Within DFT (r2SCAN), LaMnCuC (P4/nmm, #129) is found to have a largest spin moment within a sphere of 2.55 μB. ZrCl2 (zirconium dichloride) (P-1, #2) was studied in r²SCAN+rVV10, where its largest spin moment within a sphere equals 0.17 μB. Within DFT (r2SCAN), UAuSn (P6_3/mmc, #194) is found to have a largest spin moment within a sphere of 2.81 μB and a best other order less best altermagnet of -94 meV per magnetic atom. Measurements on UAuSn (alloy, P63/mmc) find an ordered moment of 1.1 μB (for U, neutron powder diffraction). Sr2MnNbO6 (C2/m, #12) was studied in r²SCAN+U, where its largest spin moment within a sphere equals 3.30 μB.